Computed values

Hg3AsS4Br in P63mc / M06-HF / calculated widest DOS gap near the Fermi level EF: 7.303 eV / calculated E_LUMO − E_HOMO: 7.303 eV [observed: band gap = 2.43 eV (optical absorption)]
Cs3ZnH5 in I4/mcm / B3LYP / calculated widest DOS gap near the Fermi level EF: 4.205 eV / calculated E_LUMO − E_HOMO: 4.205 eV
ε-FeSi in P213, Cu substituting for Fe, 1 in 16 / HSE06 hybrid DFT / calculated widest DOS gap near the Fermi level EF: 0.875 eV / calculated E_LUMO − E_HOMO: 0.000 eV [observed: undoped FeSi (P213): band gap = 0.06 eV (electrical transport)]
Al2 As3 In4 P3 in P3m1 / DSH / calculated widest DOS gap near the Fermi level EF: 1.528 eV / calculated E_LUMO − E_HOMO: 1.528 eV
Al1 Cd2 Li1 Se4 in I-4, Pb atom occupying an Al lattice site, 1 in 5 / vdW-DF / calculated widest DOS gap near the Fermi level EF: 1.011 eV / calculated E_LUMO − E_HOMO: 0.000 eV
Bi2 S4 Sr1 in Cmcm, As atom occupying a S lattice site (next to 4 Bi), 1 in 16 / HSE06 hybrid DFT (remark: doubtful: the cell's symmetry or starting geometry may have kept it from a lower structure) / calculated widest DOS gap near the Fermi level EF: 0.808 eV / calculated E_LUMO − E_HOMO: 0.808 eV
B7 Mg1 in C2/m, Cl atom occupying a B lattice site (site 1 of 5), 1 in 56 / RS-DDH / calculated widest DOS gap near the Fermi level EF: 0.605 eV / calculated E_LUMO − E_HOMO: 0.605 eV [observed: undoped B7 Mg1 (Imma): band gap = 1.9 eV (single crystal, UV-vis spectroscopy)]
Cd6 S1 Te5 in C222, neutral Te vacancy (site 1 of 3), 24-atom cell / GW (G0W0 from r²SCAN) / calculated widest DOS gap near the Fermi level EF: 1.741 eV / calculated E_LUMO − E_HOMO: 1.741 eV
3R graphite (C), substitutional S atom, 1 in 50 / HSE12s / calculated widest DOS gap near the Fermi level EF: 0.514 eV / calculated E_LUMO − E_HOMO: 0.514 eV [observed: undoped C (diamond, Fd-3m): band gap = 5.5 eV (298 K)]
In2Ga3Al3N8 in Cm, neutral Al-on-Ga antisite (site 2 of 3), 32-atom cell / HSE06 hybrid DFT / calculated widest DOS gap near the Fermi level EF: 2.683 eV / calculated E_LUMO − E_HOMO: 2.683 eV
rhombohedral BiFeO3 in R3c, P atom occupying a Fe lattice site, 1 in 6 / HISS (remark: doubtful) / calculated widest DOS gap near the Fermi level EF: 3.262 eV
Al3 As2 Ga1 P2 in R3m, neutral Ga vacancy, 32-atom cell / DFT (PBEsol) (remark: doubtful) / calculated widest DOS gap near the Fermi level EF: 1.066 eV